First-principles data

In$_{6}$N$_{4}$PAs (space group #156) by PBEsol -> volume 18.8 Å³/atom
MoVSi$_{3}$C$_{5}$ (space group #156) by PBEsol -> volume 10.9 Å³/atom
Sr3Sn2GeF18 (space group R32) by PET-MAD-S 1.6 (machine-learned potential) -> volume 16.2 Å³/atom
BaSr5Au4Zn4As8 (space group C2/m), at 0.5 GPa by SevenNet-0 (machine-learned potential) -> volume 24.9 Å³/atom
Hf2W7 (space group P-3m1) by optPBE-vdW -> volume 17.1 Å³/atom
CCl$_{3}$F$_{3}$Si (space group #12) by LDA -> volume 18.1 Å³/atom; vs experiment: volume 21.24 Å³/atom (diffraction)
Au$_{7}$Ti$_{5}$ (space group #12) by r2SCAN -> volume 16.9 Å³/atom
CdPb4Se5 (space group I4/mmm) by GFN1-xTB (tight binding) -> volume 26.0 Å³/atom
Ce2CuO4 (space group I4/mmm) by MACE-MPA-0 (machine-learned potential) -> volume 13.4 Å³/atom
NiPt$_{3}$Se$_{8}$ (space group #166) by rev-vdW-DF2 -> volume 21.8 Å³/atom
Ag$_{3}$Nb (space group #221) by SevenNet-0 (machine-learned potential) -> volume 18.2 Å³/atom
GaNi$_{3}$Pd$_{4}$ (space group #139) by PBEsol -> volume 12.9 Å³/atom
CH$_{3}$GeNO (space group #62) by r2SCAN+rVV10 -> volume 12.3 Å³/atom
3R-Nb$_{2}$CS$_{2}$, +1.6% [11$\bar{2}$0] uniaxial strain by r2SCAN+D3(BJ) -> volume 15.9 Å³/atom; vs experiment: unstrained Nb2CS2 (R-3m): volume 15.76 Å³/atom (diffraction)
CuCsBr$_{3}$ (space group #139), +0.8% [001] uniaxial strain by PBEsol -> volume 29.3 Å³/atom; vs experiment: unstrained CuCsBr3 (C2221): volume 30.98 Å³/atom (diffraction)
CaNiO2 (space group P4/mmm) by rigid-ion Morse (force field) (remark: doubtful: it relaxed to a cell whose proportions differ from the given one's by over 8%) -> volume 12.1 Å³/atom